Computed values

Ca4SiTe2 (Cc, no. 9) / HSE06 hybrid DFT / calculated least direct gap 1.67 eV / calculated band gap with spin-orbit coupling 1.37 eV
NaLiBi2Se4 (R3m, no. 160) / HSE06 hybrid DFT / calculated least direct gap 1.54 eV
La2YB3O9 (C2/c, no. 15) / HSE06 hybrid DFT / calculated least direct gap 6.89 eV
cubic HgF2 / HSE06 hybrid DFT / calculated least direct gap 2.90 eV
La2SiO4Se (Pbcm, no. 57) / HSE06 hybrid DFT / calculated least direct gap 3.90 eV / calculated band gap with spin-orbit coupling 3.79 eV
ReAlSi (I4mm, no. 107) / HSE06 hybrid DFT / calculated least direct gap 1.40 eV / calculated band gap with spin-orbit coupling 0.63 eV
Al3F11 (C2/c, no. 15) / HSE06 hybrid DFT / calculated least direct gap 6.94 eV
Zn3Rh2SnO8 (C2/m, no. 12) / r2SCAN meta-GGA / calculated least direct gap 1.13 eV
NaLi8Sb3 (P-3m1, no. 164) / HSE06 hybrid DFT / calculated least direct gap 2.14 eV / calculated band gap with spin-orbit coupling 0.99 eV
ordered Sc0.2Ga0.8N (Cmc2_1, no. 36) / HSE06 hybrid DFT / calculated least direct gap 3.69 eV / calculated band gap with spin-orbit coupling 3.67 eV
GdLuAl2O6 (Pmn2_1, no. 31) / HSE06 hybrid DFT / calculated least direct gap 7.41 eV
Sr3ZrGe2O9 (P-3m1, no. 164) / HSE06 hybrid DFT / calculated least direct gap 4.61 eV
LiSc2Ti2N5 (P-1) / HSE06 hybrid DFT / calculated least direct gap 1.89 eV / density 4.30 g/cm³ / energy above competing phases 16 meV/atom
CaInB3O7 (Cmme) / HSE06 hybrid DFT / calculated least direct gap 6.10 eV / density 4.39 g/cm³ / energy above competing phases 73 meV/atom
Rb4SeS (P4/mmm) / HSE06 hybrid DFT / calculated least direct gap 2.81 eV / calculated band gap with spin-orbit coupling 2.75 eV
ordered Mg0.75Zn0.25O (Pm-3m, no. 221) / HSE06 hybrid DFT / calculated least direct gap 5.29 eV
Li4NiSn4O12 (P21) / HSE06 hybrid DFT / calculated least direct gap 2.42 eV
Li2ZnGeSe2S2 (Pc, no. 7) / HSE06 hybrid DFT / calculated least direct gap 3.48 eV / calculated band gap with spin-orbit coupling 3.24 eV
Ru3BiSb5 (P2_1, no. 4) / HSE06 hybrid DFT / calculated least direct gap 0.71 eV
β-GaAlO3 / HSE06 hybrid DFT / calculated least direct gap 5.22 eV / density 4.89 g/cm³ / energy above competing phases 1 meV/atom; vs experiment: GaAlO3 (alloy, R-3c): band gap 6.45 eV (film, XPS energy-loss onset)
BaSrSmAgO5 (Pmc2_1, no. 26) / HSE06 hybrid DFT (remark: 4f levels left out) / calculated least direct gap 2.58 eV / calculated band gap with spin-orbit coupling 2.42 eV
Ba16O15(O2) (I4/mmm, no. 139), spin-restricted / r2SCAN meta-GGA / calculated least direct gap 2.35 eV
SnSe2 (I-42d, no. 122) / HSE06 hybrid DFT / calculated least direct gap 2.00 eV; vs experiment: SnSe2 (P-3m1): smallest direct gap 1.62 eV (optical measurement)
Sr6Mg2As2Te5 (R-3m, no. 166) / HSE06 hybrid DFT / calculated least direct gap 2.62 eV / calculated band gap with spin-orbit coupling 1.89 eV
ordered Cs0.5Na0.5Se (P6_3/mmc, no. 194) / HSE06 hybrid DFT / calculated least direct gap 1.49 eV / calculated band gap with spin-orbit coupling 1.34 eV
Th3As4 (I-43d, no. 220) / HSE06 hybrid DFT / calculated least direct gap 0.74 eV; vs experiment: band gap 0.43 eV (experimental value quoted from the Gmelin handbook)
SrY2Ga2O7 (I4/mmm) / HSE06 hybrid DFT / calculated least direct gap 3.36 eV
Bi2NiO6 (P-31m, no. 162) / r²SCAN+U / calculated least direct gap 0.52 eV
BaBi4Ti4O15 (Cc) / HSE06 hybrid DFT / calculated least direct gap 3.07 eV; vs experiment: BaBi4Ti4O15 (orthorhombic Aurivillius, Cmc21): optical gap 3.2 eV (direct, UV-vis absorption)
LiCuF6 (R-3, no. 148) / HSE06 hybrid DFT / calculated least direct gap 2.67 eV
GaAl2CrVSiO12 (P-1, no. 2) / HSE06 hybrid DFT / calculated least direct gap 2.58 eV
spinel ZnGa2O4 / HSE06 hybrid DFT / calculated least direct gap 4.60 eV / density 6.17 g/cm³ / energy above competing phases -51 meV/atom; vs experiment: density 6.17 g/cm³ (spinel, single crystal)